Calculated properties

BrHHfS in No. 160 by MACE-MPA-0+D3(BJ) (machine-learned potential) -> volume 18.0 Å^3/atom
Pt2ScY in No. 123 by PBEsol -> volume 18.9 Å^3/atom
I6MgPb2 in No. 12 by r²SCAN+D3(BJ) -> volume 40.6 Å^3/atom
AuCs3Ge4 in No. 59 by PBEsol -> volume 35.1 Å^3/atom [expt.: volume = 35.69 Å³/atom (diffraction)]
Al4CuIrSc2 in No. 6 by SevenNet-l3i5 (machine-learned potential) -> volume 16.8 Å^3/atom
Rh2SnTi in No. 139 by r2SCAN -> volume 15.5 Å^3/atom
Co2Ni4Pd in No. 166 by PBEsol -> volume 11.1 Å^3/atom
Au4Sc in No. 87 by r2SCAN -> volume 17.7 Å^3/atom
Pd3PtSi8 in C2/m by MACE-MPA-0 (machine-learned potential) -> volume 16.2 Å^3/atom
Fr2I6Th in No. 164 by r²SCAN+D3(BJ)-ATM -> volume 48.6 Å^3/atom
Mg2Ru4ScZr5 in No. 139 by r2SCAN -> volume 18.6 Å^3/atom
FeHf2Sn2Zr4 in No. 38 by r2SCAN -> volume 21.1 Å^3/atom